Simulation summary

Q: What does HSE give for Cs<sub>2</sub>NaNiPd<sub>2</sub>RhTe<sub>6</sub> [C2/m, #12]?
A: The theoretical smallest direct gap is 1.16 eV.

Task: estimate the r²SCAN+U result for CuCo<sub>3</sub>O<sub>4</sub> [I4/mcm, #140].
Answer: theoretical smallest direct gap 1.42 eV

Task: estimate the HSE result for Y<sub>4</sub>Si<sub>12</sub>O<sub>5</sub> [P-3m1, #164].
Answer: theoretical smallest direct gap 2.19 eV

Q: What does HSE give for InGa<sub>2</sub>N<sub>3</sub> [Cc, #9]?
A: The theoretical smallest direct gap is 1.96 eV and the theoretical band gap in the presence of spin-orbit coupling is 1.95 eV.

Q: What does HSE give for Tb2MnVO8 [I-4m2] (remark: 4f levels left out)?
A: The theoretical smallest direct gap is 3.35 eV and the theoretical band gap in the presence of spin-orbit coupling is 3.26 eV.

Task: estimate the HSE result for GaGe<sub>2</sub>SbTe<sub>6</sub> [P1, #1].
Answer: theoretical smallest direct gap 0.90 eV

Q: What does HSE give for wurtzite aluminium antimonide [P6<sub>3</sub>mc, #186]?
A: The theoretical smallest direct gap is 1.62 eV.
When AlSb (zincblende, F-43m) is measured, the smallest direct gap is 2.32 eV (77 K, optical).

Q: What does HSE give for Al7O3(PO4)5 [P1]?
A: The theoretical smallest direct gap is 7.18 eV.

Q: What does r²SCAN give for Na2AuP [Cmcm]?
A: The theoretical smallest direct gap is 0.56 eV.

Task: estimate the HSE result for TlBaLaSc<sub>2</sub>Se<sub>2</sub>S<sub>4</sub> [Cc, #9].
Answer: theoretical smallest direct gap 2.34 eV

Task: estimate the HSE result for Cu<sub>4</sub>Al<sub>4</sub>Si<sub>7</sub>P<sub>12</sub>Se<sub>4</sub> [P-4, #81].
Answer: theoretical smallest direct gap 1.92 eV, theoretical band gap in the presence of spin-orbit coupling 1.89 eV, theoretical density 3.45 g cm⁻³ and energy relative to competing phases 15 meV atom⁻¹

Task: estimate the r²SCAN+rVV10 result for CuMg<sub>2</sub>InTe<sub>4</sub> [I-42m, #121].
Answer: theoretical smallest direct gap 1.23 eV

Q: What does HSE give for HgGe22P6H6 [R-3]?
A: The theoretical smallest direct gap is 2.11 eV.

Q: What does HSE give for NaAgIn<sub>2</sub>Se<sub>4</sub> [P2/c, #13]?
A: The theoretical smallest direct gap is 0.85 eV.

Q: What does HSE give for NaCaLaZn<sub>3</sub>O<sub>6</sub> [P2<sub>1</sub>2<sub>1</sub>2<sub>1</sub>, #19]?
A: The theoretical smallest direct gap is 3.81 eV.

Q: What does HSE give for indium(II) sulfide (InS) [R3m, #160]?
A: The theoretical smallest direct gap is 1.66 eV and the theoretical band gap in the presence of spin-orbit coupling is 1.66 eV.
Experimentally, InS (orthorhombic, Pnnm) has a smallest direct gap of 2.58 eV (single crystal, 10 K, optical absorption) and a band gap of 1.9 eV.

Task: estimate the HSE result for K<sub>2</sub>LiCoH<sub>6</sub> [R-3m, #166].
Answer: theoretical smallest direct gap 4.72 eV

Q: What does HSE give for Al<sub>2</sub>GeO<sub>5</sub> [C2/c, #15]?
A: The theoretical smallest direct gap is 6.28 eV, the theoretical band gap in the presence of spin-orbit coupling is 6.26 eV, the theoretical density is 4.78 g cm⁻³ and the energy relative to competing phases is 33 meV atom⁻¹.

Q: What does HSE give for Ge2Se3 [Cmcm]?
A: The theoretical smallest direct gap is 1.74 eV and the theoretical band gap in the presence of spin-orbit coupling is 1.51 eV.
In the lab, Ge2Se3 (amorphous) shows an optical gap of 1.8 eV.

Task: estimate the r²SCAN result for CuGaS2 [Pna21].
Answer: theoretical smallest direct gap 1.38 eV
When CuGaS2 (I-42d) is measured, the band gap is 2.33 eV.

Q: What does HSE give for SrLu<sub>3</sub>AlSiO<sub>9</sub> [P2<sub>1</sub>/c, #14]?
A: The theoretical smallest direct gap is 5.97 eV.

Q: What does r²SCAN+rVV10 give for ZnGa<sub>2</sub>GeN<sub>4</sub> [I-42m, #121]?
A: The theoretical smallest direct gap is 2.10 eV.
Experiment gives ZnGa2GeN4 (alloy, P63mc) a band gap of 3.02 eV.

Task: estimate the HSE result for Na<sub>3</sub>VOS<sub>3</sub> [Cmc2<sub>1</sub>, #36].
Answer: theoretical smallest direct gap 3.02 eV, theoretical density 2.26 g cm⁻³ and energy relative to competing phases -18 meV atom⁻¹

Task: estimate the r²SCAN+U result for Tl<sub>2</sub>Mo<sub>4</sub>O<sub>13</sub> [R3, #146].
Answer: theoretical smallest direct gap 2.25 eV and theoretical band gap in the presence of spin-orbit coupling 2.17 eV

Task: estimate the HSE result for ZnGa<sub>2</sub>GeO<sub>6</sub> [R3, #146].
Answer: theoretical smallest direct gap 4.19 eV

Task: estimate the HSE result for MgSi<sub>12</sub>C<sub>12</sub> [P-6m2, #187].
Answer: theoretical smallest direct gap 2.77 eV

Q: What does r²SCAN give for delafossite copper aluminum dioxide [R-3m, #166]?
A: The theoretical smallest direct gap is 2.82 eV.

Task: estimate the HSE result for lithium indium disulfide (LiInS<sub>2</sub>) [Fd-3m, #227].
Answer: theoretical smallest direct gap 2.83 eV
In experiments on LiInS2 (Pna21), the band gap is 3.57 eV (298 K).

Q: What does HSE give for calcite-type magnesium carbonate?
A: The theoretical smallest direct gap is 7.69 eV.

Task: estimate the HSE result for AgCuTh<sub>2</sub>N<sub>2</sub>S<sub>2</sub> [P-4m2, #115].
Answer: theoretical smallest direct gap 2.08 eV, theoretical band gap in the presence of spin-orbit coupling 2.00 eV, theoretical density 8.45 g cm⁻³ and energy relative to competing phases 75 meV atom⁻¹

Q: What does r²SCAN give for Pb<sub>4</sub>MgS<sub>5</sub> [I4/m, #87]?
A: The theoretical smallest direct gap is 1.47 eV and the theoretical band gap in the presence of spin-orbit coupling is 0.89 eV.

Q: What does HSE give for K2AgAlAs2 [Cmce]?
A: The theoretical smallest direct gap is 1.32 eV, the theoretical density is 3.95 g cm⁻³ and the energy relative to competing phases is 15 meV atom⁻¹.